Simulation summary

| Crystal | Symmetry | System | Theory | Remark | Result | experiment |
|---|---|---|---|---|---|---|
| CaO (calcium oxide) | - | - | TM | - | calculated direct band gap 3.984 eV | smallest direct gap = 7.08 eV (assigned to Γ though others put the least direct gap at X, at an unstated temperature) |
| Sn2CuO3 | No. 99 | uniaxial strain ε = +0.75% along [110] | rev-vdW-DF2 | - | D(E) averaged from about 0.4 eV below to about 0.4 eV above EF 0.303 states/eV per atom; elastic strain energy 0.392 meV atom⁻¹; tension-positive uniaxial stress 1.221 GPa | - |
| Bi2SeO6 | Ccce | - | r2SCAN meta-GGA | - | V/N 13.9 Å³ per atom | - |
| C6H14N8NiO2 | No. 14 | external pressure of 4 GPa | mTASK | doubtful | conduction-band effective mass 1.93 m0 | - |
| Mn6ZnSnN2 | P4/mmm | - | MS1 | doubtful | V/N 12.5 Å³ per atom | - |
| NbPt2Al | Fm-3m | - | BLYP | - | V/N 17.0 Å³ per atom | - |
| Ga7InTe3Se5 | No. 156 | -3% equibiaxial strain in (0001) | HSE06+D3 | - | calculated direct band gap 0.957 eV; elastic strain energy 17.73 meV atom⁻¹; avg. in-plane stress (+ = tension) -3.476 GPa | - |
| Cs2NiBr5 | P4/mmm | - | DFT (PBEsol) | - | compression modulus 12 GPa | - |
| Al2In3P2Sb3 | No. 160 | uniaxially strained by +2.4% along [1-100], zero transverse strain | r2SCAN meta-GGA | - | average distance from each atom to its closest neighbor 2.601 angstrom; shortest center-to-vertex distance in the Al coordination polyhedron 2.368 angstrom; maximum first-shell Al–neighbour separation r_max 2.704 angstrom | - |
| NiFe3Cu4 | No. 115 | - | HSE06 hybrid DFT | - | net spin moment 1.27 μB/atom | - |
| Mn3Co4Fe3 | No. 156 | - | HSE06 hybrid DFT | - | calculated energy band gap 0.00 eV | - |
| SrCuAs | I41md | - | HSE06 hybrid DFT | doubtful | calculated direct band gap 0.923 eV | - |
| GaZnHf | No. 194 | - | DFT (PBEsol) | - | lowest Γ-point phonon frequency excluding acoustic modes (imaginary reported as negative) 66.55 cm^-1 | - |
| ZnBa2O3 | No. 164 | - | SevenNet-l3i5 (machine-learned potential) | - | V/N 17.6 Å³ per atom | ZnBa2O3 (C2/c): volume = 17.36 Å³/atom (diffraction) |
| Ga4ScY3O12 | No. 6 | in the Y3ScAl4O12 lattice | r2SCAN meta-GGA | - | arithmetic mean of the Voigt and Reuss shear moduli 111.4 GPa; polycrystalline Young's modulus (Hill) 294.8 GPa; ν_VRH 0.323; polycrystalline longitudinal elastic wave velocity vl 8.094 km s⁻¹; isotropic aggregate VS 4.136 km s⁻¹ | - |
| Y4CGa2 | No. 139 | in the Y4CSn2 lattice | SCAN+rVV10 | - | D(E) averaged from about 0.2 eV below to about 0.2 eV above EF 0.741 states/eV per atom | - |
| SnMg2Rb4Si | No. 38 | in the Cs4Mg2SnSi lattice | r2SCAN meta-GGA | - | compression modulus 8 GPa | - |
| MoAs2 (molybdenum diarsenide) | No. 36 | external pressure of 6 GPa | HSE06 hybrid DFT | - | D(E) averaged from about 0.2 eV below to about 0.2 eV above EF 0.089 states/eV per atom | - |
| Cd3PbS3Se | No. 160 | - | PBEsol+D3(BJ) | - | conduction-band effective mass 0.25 m0 | - |
| BaCa3Mg4Sb4H4 | I4mm | - | vdW-DF2 | - | calculated energy band gap 0.60 eV | - |
| LaCsSTe | No. 160 | - | CHGNet 0.3.0 (machine-learned potential) | - | V/N 37.8 Å³ per atom | - |
| chalcopyrite copper gallium telluride | - | uniaxial strain ε = +1% along [110] | GLLB-SC | - | calculated energy band gap 0.91 eV | unstrained CuGaTe2 (chalcopyrite, I-42d): band gap = 1.24 eV |
| NbSe | P63/mmc | - | r2SCAN+rVV10 | - | V/N 17.9 Å³ per atom | - |
| Al2RhNi | No. 225 | - | SCAN | - | heat of formation -1.01 eV/atom | - |